{"formula": "NaScSe2O6", "sg": "No. 62", "case": "on the r2SCAN structure", "xc": "G0W0 from PBE", "theoretical Eg [eV]": 6.36, "observed": "optical gap = 5.5 eV (298 K, UV-vis diffuse reflectance)"}
{"formula": "alpha-Al2O3", "sg": "R-3c", "case": "on the r2SCAN structure", "xc": "CAM-B3LYP", "theoretical Eg [eV]": 11.58, "observed": "band gap = 8.86 eV (sapphire, perpendicular orientation)"}
{"formula": "Gd2O3", "sg": "Ia-3", "case": "on the r2SCAN structure", "xc": "HSE", "theoretical Eg [eV]": 5.15, "observed": "band gap = 5.2 eV"}
{"formula": "CsCl-type CsBr", "sg": "No. 221", "xc": "r2SCAN-L", "theoretical Eg [eV]": 4.96, "observed": "band gap = 7.3 eV (CsCl type, mostly low-temperature values)"}